DFT results

r2SCAN+rVV10 run on MgGe2Se5 (P2221) finished: average volume per atom = 27 Å3/atom
r2SCAN run on ZrInTbS5 (P2_1/c) finished: average volume per atom = 22 Å3/atom
r2SCAN+rVV10 run on ZrZnTe3 (Pnma) finished: average volume per atom = 30 Å3/atom
optB86b-vdW run on PdBe2Br6 (P2_1/c) finished: average volume per atom = 26 Å3/atom
r2SCAN run on YLa5Ge4 (P4/mmm) finished: average volume per atom = 27 Å3/atom
r2SCAN run on Ga2Fe3Mn4 (P-1) finished: average volume per atom = 13 Å3/atom
r2SCAN run on CaMg5Bi3 (Amm2) finished: average volume per atom = 27 Å3/atom
r2SCAN+rVV10 run on α-magnesium sulphate finished: average volume per atom = 11 Å3/atom [measured: volume = 10.96 Å³/atom (4 K, diffraction)]
r2SCAN+U+rVV10 run on TiGeO3 (R-3) finished: average volume per atom = 14 Å3/atom
r2SCAN run on SrCrCoPdP3 (Cmc21) finished: average volume per atom = 17 Å3/atom
r2SCAN+rVV10 run on AlAu6P3 (P-1) finished: average volume per atom = 18 Å3/atom
r2SCAN+U run on Co3CuO4 (C2/m) finished: average volume per atom = 10 Å3/atom